According to AM05, open-framework Si (Si24) in Cmcm has a volume of 22 Å³ per atom. As measured, Si (Fd-3m) has a volume of 20.02 Å³/atom (298 K, diffraction).

According to DFT-PBE, AlB2P3 in P3m1 has a density of states within about 0.4 eV of the Fermi level of 0.168 states/eV per atom.

According to DFT-PBEsol, MoO₉W₂ in Cmmm has a volume of 15 Å³ per atom.

According to DFT-PBE, NTa₄ in Pm3̄m has a volume of 16 Å³ per atom.

According to DFT-PBE, GeHfSiTi in Pmm2 has a density of 7.984 g/cm³, a mean distance to the nearest neighbour of 2.647 Å, a lattice constant a of 3.766 Å, a lattice constant b of 7.523 Å, a lattice constant c of 4.802 Å and a mean distance from the Hf site to its 12 nearest neighbours of 2.934 Å.

According to DFT-PBE, AsO₅P in Cc has a lowest optical phonon at the zone centre (negative if imaginary) of 56.43 cm⁻¹.

At the DFT-PBE level, ordered Zr₀.₅Ti₀.₅N in R3̄m (+2% (0001) biaxial strain, out-of-plane dimension fixed) shows a density of states within about 0.2 eV of the Fermi level of 0.402 states/eV per atom.

At the CHGNet 0.3.0 (machine-learned potential) level, orthorhombic N₂SiZn shows a volume of 11 Å³ per atom.

At the DFT (LDA) level, SbTe in P63/mmc shows a volume of 37 Å³ per atom.

According to rigid-ion Morse (force field), Ca₂O₆TiZr in P4/mmm has a bulk modulus of 180 GPa.

At the DFT-PBE level, Ni3Sn2Sb2 in Cm (-2% biaxial strain in the (001) plane) shows a density of states within about 0.2 eV of the Fermi level of 0.388 states/eV per atom.

At the MS2 level, ordered Hf₀.₅Ti₀.₅Ge in Cmmm shows a density of states within about 0.2 eV of the Fermi level of 0.432 states/eV per atom.

At the PBE+D3(BJ) level, S₄SnV in P2/m (+1.5% biaxial strain parallel to (100)) shows a longest distance from V to its first shell of neighbours of 2.408 Å and a strain normal to the (100) plane of -1.365 %.

At the r²SCANh level, cubic perovskite CaO₃Ti shows a theoretical smallest direct gap of 3.669 eV. Measurements on CaO3Ti (orthorhombic perovskite, Pnma) find a smallest direct gap of 3.5 eV (Gamma-Gamma, approximate).

According to DFT-r2SCAN, Mg3Sc in P63/mmc has a density of 1.907 g/cm³, a mean distance to the nearest neighbour of 2.937 Å, a lattice constant a of 5.102 Å, a lattice constant c of 9.104 Å and a mean distance from the Sc site to its 11 nearest neighbours of 3.159 Å.

According to PET-OMat-S (machine-learned potential), ordered Ge₁.₅Si₁.₅N₄ in C2 has a lowest optical phonon at the zone centre (negative if imaginary) of 180.1 cm⁻¹.

At the DFT-PBEsol level, Cu₃Ru₅ in Im3̄m (pressurized to 6 GPa) shows a density of states within about 0.2 eV of the Fermi level of 1.476 states/eV per atom, a spin polarisation near the Fermi level of 48.10 % and a largest spin moment on one atom of 1.134 μB.

At the DFT-PBEsol level, L10 FePd in P4/mmm (AFM, alternating (001) planes) shows a lattice constant a of 2.699 Å, a lattice constant c of 3.645 Å, a density of 10.14 g/cm³ and a mean distance to the nearest neighbour of 2.639 Å. Measurements on FePd (L1_0, P4/mmm) find a = 2.73, c = 3.73 Å (small primitive tetragonal cell).

At the PET-MAD-S 1.6 (machine-learned potential) level, Mo₂N₃W in P6₃/mmc shows a lowest optical phonon at the zone centre (negative if imaginary) of 69.66 cm⁻¹.

At the MACE-MPA-0 (machine-learned potential) level, CHg₂Sr₂Te in P6̄ shows an energy of formation of -0.1 eV per atom.

According to MS2, GeSi5N8 in Pm (-3% biaxial strain in the (010) plane) has a theoretical smallest direct gap of 4.490 eV.

At the HSEsol level, O₆Pb₂SnTi in P4mm shows a theoretical band gap of 3.2 eV.

At the HSEsol level, Br₂Mn in C2/m (+4.5% shear, axes [010] and [001]) shows a largest spin moment on one atom of 4.533 μB. Experiment gives unstrained Br2Mn (trigonal, P-3m1) an ordered moment of 5 μB (for Mn, 1.35 K).

According to DFT-PBE, OSTa in Cmmm (pressurized to 4 GPa) has a longest distance from Ta to its first shell of neighbours of 2.086 Å and a change in volume of -2.209 %.